Within SevenNet-l3i5 (machine-learned potential), ScHfNi4Al2 in P-6m2 is found to have a Hill shear modulus of 49.14 GPa, an E_Hill of 132.9 GPa, a single-crystal elastic constant C11 of 220.5 GPa, a single-crystal elastic constant C12 of 124.6 GPa, a single-crystal elastic constant C13 of 109.9 GPa and a single-crystal elastic constant C33 of 218.5 GPa.
CoNi3 in P-6m2 (+1.5% biaxial strain in the (0001) plane, other dimensions held) was studied in CHGNet 0.3.0 (machine-learned potential), where its E(ε) − E(0) equals 6.327 meV per atom and its average in-plane stress (tensile positive) equals 6.075 GPa.
Within DD-PBE0, C18H10F6 in P-1 (at 6 GPa) is found to have a computed band gap of 1.8 eV.
Within DFT-r2SCAN, NiVO4 in P2/c (-0.75% uniaxial strain along [010]) is found to have a longest Ni bond length in the first coordination shell of 1.957 Å and a mean strain normal to the load axis of 0.235 %.
Within DFT-PBEsol, MnAl2Ga in P63/mmc (spins parallel) is found to have a lattice constant a of 4.122 Å, a length of lattice vector c of 7.871 Å, a ρ of 5.123 g cm⁻³ and a mean distance to the closest neighbouring atom of 2.474 Å.
Within PET-MAD-S 1.6 (machine-learned potential), NbSbO5 in P4/nmm is found to have a volume per atom of 14 Å³/atom.
In experiments on In2O3 (cubic, Ia-3), the electron mass is 0.3 m_e. indium sesquioxide in Cmc21 was studied in DFT-r2SCAN, where its effective mass of electrons equals 0.29 m₀.
HSbSe2 in C2/m was studied in PET-OMat-S+D3(BJ) (machine-learned potential), where its frequency of the lowest Γ-point optical mode (negative values denote imaginary frequencies) equals 42.88 cm⁻¹.
Within DFT-HSE06, V4CdO10 in Amm2 is found to have a formation enthalpy of -2.3 eV atom⁻¹.
Within SCAN+rVV10, Rb3NbO4 in I-42m (+4.5% biaxial strain in the (100) plane, other dimensions held) (remark: doubtful) is found to have a hole conductivity effective mass (directional harmonic mean) of 5.057 m₀.
Zn4HgSeTe4 in P1 (+0.8% biaxial strain in the (001) plane) was studied in DFT-HSE06, where its volume per atom equals 29 Å³/atom.
C22H18Cl2N2Pd in P-1 (at 4 GPa) was studied in MN15, where its computed band gap equals 5.4 eV.
Within DFT-PBEsol, FeIr3Ga4 in Im-3m is found to have a volume per atom of 13 Å³/atom.
MnCu3Fe6Al6 in C2 (+1% biaxial strain in the (010) plane) was studied in DFT-r2SCAN, where its computed band gap equals 0.0 eV.
Within rVV10, C22H24S2 in P-1 (at 2 GPa) is found to have an effective mass of electrons of 4.38 m₀.
Within MACE-MPA-0 (machine-learned potential), Ta2Cr in I4/mmm is found to have a formation enthalpy of 0.0 eV atom⁻¹.
In3Ga3P2As4 in P3m1 was studied in DFT-r2SCAN, where its bulk modulus K equals 67 GPa.
Pb3Sn2HgS6 in C2/m was studied in DFT-HSE06, where its computed Eg^dir equals 0.722 eV and its hole conductivity effective mass (directional harmonic mean) equals 0.170 m₀.
Fe2Pd6Au in Fmmm (spins alternating (010) planes) was studied in r²SCAN-L (remark: doubtful: it includes the strain energy of another functional's geometry), where its relative energy vs. the run started from ferromagnetic order equals 29.93 meV per Fe atom.
Within DFT (LDA), Na2AuGaF6 in C2/m is found to have a volume per atom of 13 Å³/atom.
Ti3Pd5 in P4/mmm (-2.4% uniaxial strain along [100]) was studied in DFT-PBEsol, where its volume per atom equals 15 Å³/atom.
Within DFT-PBEsol, YPdAl5 in P4/mmm is found to have a frequency of the lowest Γ-point optical mode (negative values denote imaginary frequencies) of 135.7 cm⁻¹.
LaCu5 in F-43m (on the lattice of LaAg5) was studied in optB86b-vdW, where its mean density of states in a window of roughly ±0.2 eV centred on EF equals 0.743 states/eV per atom.
When unstrained Sr3V2O8 (R-3m) is measured, the band gap is 3.45 eV (powder, 295 K, UV-visible diffuse reflectance). palmierite-type strontium orthovanadate (+1.5% biaxial strain in the (0001) plane) was studied in DFT-HSE06, where its computed band gap equals 5.3 eV.
Within DFT (LDA), Al7PAs2Sb4 in R3m (on the lattice of Ga7PAs2Sb4) is found to have a computed Eg^dir of 0.346 eV.
Zr4MoN5 in R-3m was studied in MACE-MPA-0 (machine-learned potential), where its formation enthalpy equals -1.4 eV atom⁻¹.
Within PET-OMat-S (machine-learned potential), LaNiGe in P63/mmc is found to have a Hill shear modulus of 23.94 GPa, an E_Hill of 65.49 GPa, a single-crystal elastic constant C11 of 124.6 GPa, a single-crystal elastic constant C12 of 91.12 GPa, a single-crystal elastic constant C13 of 55.99 GPa and a single-crystal elastic constant C33 of 103.8 GPa.
AgCuHgSnTe4 in I-4 was studied in DFT-PBEsol, where its volume per atom equals 31 Å³/atom.
Sc6NiPt3Cu6 in P-6 (at 1.5 GPa) was studied in DFT-PBEsol, where its volume per atom equals 16 Å³/atom.
Ba2BiSb3Se8 in Cm was studied in MS-PBEl (remark: doubtful: it includes the strain energy of another functional's geometry), where its formation enthalpy equals -0.7 eV atom⁻¹.
CsCl-type RhIn in Pm-3m was studied in DFT (LDA), where its mean density of states in a window of roughly ±0.2 eV centred on EF equals 0.640 states/eV per atom and its Fermi-surface average of vF equals 3.647 10⁵ m/s.
Within DFT-PBEsol, pyrite-type GeN2 (+1% biaxial strain in the (001) plane, other dimensions held) is found to have a hole conductivity effective mass (directional harmonic mean) of 0.520 m₀, an E(ε) − E(0) of 3.096 meV per atom and an average in-plane stress (tensile positive) of 6.043 GPa.